First-principles data

Task: estimate the PET-OMat-S (machine-learned potential) result for In2Al4NP5 [Cm, No. 8].
Answer: heat of formation -0.42 eV atom⁻¹

Task: estimate the r2SCAN+D3(BJ) result for CsLiH2O2 [Pm, No. 6] (remark: doubtful: it includes the strain energy of another functional's geometry).
Answer: heat of formation -1.49 eV atom⁻¹

Task: estimate the r2SCAN result for TaNb5As6 [P-6m2].
Answer: heat of formation -0.77 eV atom⁻¹

Task: estimate the r2SCAN+rVV10 result for the lead zirconium hafnium oxide Pb3ZrHf2O9 [P-3m1, No. 164].
Answer: heat of formation -2.76 eV atom⁻¹

Q: What does PET-MAD-S 1.6 (machine-learned potential) give for In6N5P [P3m1, No. 156]?
A: The heat of formation is -0.08 eV atom⁻¹.

Task: estimate the PBEsol result for SbAlO3 [R3m, No. 160].
Answer: heat of formation -2.19 eV atom⁻¹

Q: What does PBE give for MgIn2Se4 [Fd-3m]?
A: The heat of formation is -0.72 eV atom⁻¹.

Q: What does PBE give for the rubidium gold sulfide RbAu3S2 [C2/m, No. 12]?
A: The heat of formation is -0.34 eV atom⁻¹.

Q: What does LDA give for WReS2Se2 [P3m1, No. 156] (remark: doubtful: it includes the strain energy of another functional's geometry)?
A: The heat of formation is -0.55 eV atom⁻¹.

Q: What does PBEsol give for the lithium lead tin telluride Li2PbSnTe4 [I-4, No. 82]?
A: The heat of formation is -0.41 eV atom⁻¹.

Task: estimate the PET-OMAD-S (machine-learned potential) result for SnGeSi14 [P-42m].
Answer: heat of formation 0.04 eV atom⁻¹

Task: estimate the PBE result for the Ba-Ni-Sn compound BaNiSn4 [Pnma, No. 62].
Answer: heat of formation -0.30 eV atom⁻¹

Q: What does PBE+D2 give for Sb3B5N8 [P3m1, No. 156] (remark: doubtful: it includes the strain energy of another functional's geometry)?
A: The heat of formation is 0.18 eV atom⁻¹.

Task: estimate the PBEsol result for NbMoTi2Si4 [Pmm2].
Answer: heat of formation -0.47 eV atom⁻¹

Q: What does PBEsol give for the cadmium mercury selenide Cd5HgSe6 [P-3m1, No. 164]?
A: The heat of formation is -0.40 eV atom⁻¹.

Task: estimate the r2SCAN result for MoCSi [I4mm, No. 107].
Answer: heat of formation 0.44 eV atom⁻¹

Task: estimate the revPBE result for the tantalum niobium phosphide TaNb2P3 [Immm, No. 71] (remark: doubtful: it includes the strain energy of another functional's geometry).
Answer: heat of formation -0.56 eV atom⁻¹

Experiment gives InTe (I4/mcm) a formation enthalpy of -71.2 kJ/mol (298.15 K, direct synthesis in a calorimetric bomb).
Q: What does MACE-MPA-0 (machine-learned potential) give for InTe-II?
A: The heat of formation is -0.32 eV atom⁻¹.

Task: estimate the rev-vdW-DF2 result for ZrGeCl6 [P-31m, No. 162].
Answer: heat of formation -1.54 eV atom⁻¹

Task: estimate the LDA result for RbHf2PCl6 [P4/mmm, No. 123] (remark: doubtful: it includes the strain energy of another functional's geometry).
Answer: heat of formation -1.14 eV atom⁻¹

Q: What does SevenNet-l3i5 (machine-learned potential) give for ZrGe2SiO8 [Pmmm, No. 47]?
A: The heat of formation is -2.12 eV atom⁻¹.

Q: What does PET-OMAD-S+D3(BJ) (machine-learned potential) give for In4Se3S [P-6m2, No. 187]?
A: The heat of formation is -0.46 eV atom⁻¹.

Q: What does LDA give for the zirconium platinum silicide ZrPtSi4 [Amm2, No. 38] (remark: doubtful: it includes the strain energy of another functional's geometry)?
A: The heat of formation is -0.34 eV atom⁻¹.

Q: What does PBEsol give for BAl3Sb2As2 [Amm2, No. 38]?
A: The heat of formation is 0.02 eV atom⁻¹.

Q: What does SevenNet-0 (machine-learned potential) give for zinc-blende SnGe?
A: The heat of formation is 0.04 eV atom⁻¹.

Q: What does PBE give for V3Nb3CN5 [Cm, No. 8]?
A: The heat of formation is -1.13 eV atom⁻¹.

Task: estimate the LDA result for SnReSeTe3 [P3m1] (remark: doubtful: it includes the strain energy of another functional's geometry).
Answer: heat of formation 0.09 eV atom⁻¹

Task: estimate the vdW-DF-cx result for NbSSe [P-3m1, No. 164].
Answer: heat of formation -1.15 eV atom⁻¹

Task: estimate the PBE result for the Mn-Fe-Pt-Ni compound MnFe2PtNi8 [P4mm, No. 99].
Answer: heat of formation -0.12 eV atom⁻¹

Q: What does r2SCAN give for the niobium phosphide Nb3P [I-42m, No. 121]?
A: The heat of formation is -0.68 eV atom⁻¹.

Task: estimate the PBEsol result for the Mn-Fe-Pd compound MnFePd6 [P4/mmm, No. 123].
Answer: heat of formation -0.16 eV atom⁻¹

Task: estimate the LDA result for Ba2HfVO6 [P4/mmm] (remark: doubtful: it includes the strain energy of another functional's geometry).
Answer: heat of formation -3.35 eV atom⁻¹